{"formula": "orthorhombic RhSbTe", "sg": "Pmn2_1", "xc": "r2SCAN", "density [g/cm³]": 8.42, "energy above competing phases [meV/atom]": -60, "cohesive energy [eV/atom]": 3.97, "states at Fermi level [per eV per atom]": 0.12, "experimental value": "RhSbTe (pyrite type): density = 8.96 g/cm³ (298 K, X-ray density)"}
{"formula": "tetragonal Br2O2U", "sg": "I4/mmm", "xc": "r²SCAN+D4", "density [g/cm³]": 5.34, "energy above competing phases [meV/atom]": 55}
{"formula": "Sc3RuC4", "sg": "Immm", "xc": "r2SCAN", "highest vibration at Γ, without the longitudinal shift [cm⁻¹]": 1146, "lowest optical vibration [cm⁻¹]": 188, "root-mean-square frequency of the vibrations [cm⁻¹]": 482}
{"formula": "rhombohedral AlLaO6PbTi", "sg": "R3", "xc": "HSE06", "computed least direct gap [eV]": 3.95, "computed band gap with spin-orbit coupling [eV]": 3.72}
{"formula": "rhombohedral F6PbPt", "sg": "R-3m", "xc": "r²SCAN+rVV10", "density [g/cm³]": 8.03, "cohesive energy [eV/atom]": 3.83, "experimental value": "density = 7.98 g/cm³ (BaGeF6 type, powder)"}
{"formula": "PtCu2Be3", "sg": "R-3m", "xc": "r2SCAN", "volume [Å³ per atom]": 10.8}
{"formula": "tetragonal BaLi2P2", "sg": "I4/mmm", "xc": "r²SCAN+rVV10, without spin-orbit coupling", "mean electron effective mass [electron masses]": 0.43}
{"formula": "tetragonal HfS4Sr2", "sg": "I4/mmm", "xc": "r²SCAN+rVV10", "formation energy [eV per atom]": -2.12}
{"formula": "cubic AlPd", "sg": "P2_13", "xc": "r2SCAN", "resistivity at 300 K [μΩ cm]": 13.5}
{"formula": "monoclinic BaNa2P2Rb2", "sg": "P2_1/m", "xc": "r²SCAN+rVV10", "net magnetic moment [μB per atom]": 0.00}
{"formula": "trigonal Ba2Cd3P", "sg": "P-3m1", "xc": "r2SCAN", "net magnetic moment [μB per atom]": 0.00}
{"formula": "AgInP2Se6", "sg": "R3", "xc": "r2SCAN", "density-of-states mass of the electrons [mₑ]": 0.30, "electron mass in the lightest direction [mₑ]": 0.18, "electron mass in the heaviest direction [mₑ]": 0.90, "electrons' distance to the next band at their edge [eV]": 1.07, "density-of-states mass of the holes [mₑ]": 5.86, "hole mass in the lightest direction [mₑ]": 1.31}
{"formula": "tetragonal CuPS4Zn", "sg": "I-4", "case": "temperature: 300, carriers: holes, doping: 19", "xc": "r²SCAN's bands with HSE06's correction to the gap (with spin-orbit coupling)", "computed band gap with spin-orbit coupling [eV]": 3.32}
{"formula": "rhombohedral Ac2GeI2", "sg": "R-3m", "xc": "HSE06", "computed least direct gap [eV]": 0.87, "computed band gap with spin-orbit coupling [eV]": 0.79}
{"formula": "monoclinic Ge2NiSe4", "sg": "P2/m", "xc": "r²SCAN+rVV10", "lowest optical vibration at Γ [cm⁻¹]": 39, "highest vibration at Γ, with the longitudinal shift [cm⁻¹]": 321}
{"formula": "tetragonal Al2Ca2Hg", "sg": "I4/mmm", "case": "wavelength: 532, thickness: 10", "xc": "PBEsol, for the best-conducting or the mean polarisation", "energy of the lowest plasmon for the best-conducting or the mean polarisation [eV]": 10.99}
{"formula": "cubic Ag4Al3ClO12Si3", "sg": "P-43n", "case": "temperature: 300", "xc": "r2SCAN", "lattice thermal conductivity in its best direction at 300 K by the Boltzmann equation in r2SCAN [W/(m K)]": 1.63, "mean lattice thermal conductivity with one isotope of each element at 300 K by the Boltzmann equation in r2SCAN [W/(m K)]": 1.63, "share of the heat-carrying phonons' scattering that is by four-phonon collisions at 300 K by the Boltzmann equation in r2SCAN [%]": 12, "free path beyond which half of the heat is carried at 300 K by the Boltzmann equation in r2SCAN [nm]": 19.5}
{"formula": "tetragonal O4SbSc", "sg": "I4_1md", "xc": "r2SCAN", "net magnetic moment [μB per atom]": 0.00}
{"formula": "Yb2MgF6", "sg": "P21/c", "xc": "r2SCAN", "density [g/cm³]": 7.00, "energy above competing phases [meV/atom]": 47, "cohesive energy [eV/atom]": 5.14}
{"formula": "monoclinic CI5Y4", "sg": "C2/m", "xc": "r²SCAN+rVV10", "formation energy [eV per atom]": -1.32}
{"formula": "monoclinic La3NOS2", "sg": "C2/m", "xc": "r²SCAN, of the electrons alone, at long wavelengths", "refractive index": 2.365, "birefringence": 0.041}
{"formula": "rhombohedral O3SeZn", "sg": "R-3", "xc": "r²SCAN+rVV10", "volume [Å³ per atom]": 13.0, "experimental value": "O3SeZn (Pbca): volume = 13.40 Å³/atom (diffraction)"}
{"formula": "orthorhombic As2STb3", "sg": "Immm", "xc": "r2SCAN", "remark": "4f levels left out", "computed band gap [eV]": 0.00}
{"formula": "tetragonal BLiO2", "xc": "r2SCAN", "electronic permittivity": 2.81, "lowest optical vibration at Γ [cm⁻¹]": 307, "highest vibration at Γ, with the longitudinal shift [cm⁻¹]": 1211, "mean frequency of the polar vibrations [cm⁻¹]": 447}
{"formula": "trigonal Nb2Ti", "sg": "P-3m1", "case": "spin-restricted", "xc": "r2SCAN", "volume [Å³ per atom]": 17.7}
{"formula": "rhombohedral BaCdLi8", "sg": "R3m", "xc": "r²SCAN+rVV10", "density [g/cm³]": 2.00, "cohesive energy [eV/atom]": 1.68, "states at Fermi level [per eV per atom]": 0.572}
{"formula": "orthorhombic AgCa2", "sg": "Pnma", "xc": "r²SCAN+rVV10", "density [g/cm³]": 3.19, "energy above competing phases [meV/atom]": 31, "cohesive energy [eV/atom]": 2.71, "states at Fermi level [per eV per atom]": 0.68}
{"formula": "hexagonal Ga2LaRh3", "sg": "P6/mmm", "xc": "r²SCAN+rVV10", "density [g/cm³]": 9.39, "energy above competing phases [meV/atom]": -62, "cohesive energy [eV/atom]": 5.49, "states at Fermi level [per eV per atom]": 0.53}
{"formula": "tetragonal AlMg2Pt2", "sg": "I4/mmm", "case": "wavelength: 633, thickness: 10", "xc": "r²SCAN, for the best-conducting or the mean polarisation", "energy of the lowest plasmon for the best-conducting or the mean polarisation [eV]": 17.57}
{"formula": "orthorhombic BiMgNa", "sg": "Pnma", "xc": "r²SCAN+rVV10", "net magnetic moment [μB per atom]": 0.00}
{"formula": "Cu2MgGeSe4", "sg": "Pmn21", "xc": "r²SCAN+rVV10", "hole mass in the heaviest direction [mₑ]": 2.25, "holes' distance to the next band at their edge [eV]": 0.15, "electrons' least distance to the next band, among the states near their edge [eV]": 0.45, "holes' least distance to the next band, among the states near their edge [eV]": 0.06, "greatest mass of either carrier in any direction [mₑ]": 2.25}
{"formula": "tetragonal CaLi2O4Si", "sg": "I-42m", "xc": "DD-r²SCANH", "computed band gap [eV]": 9.27}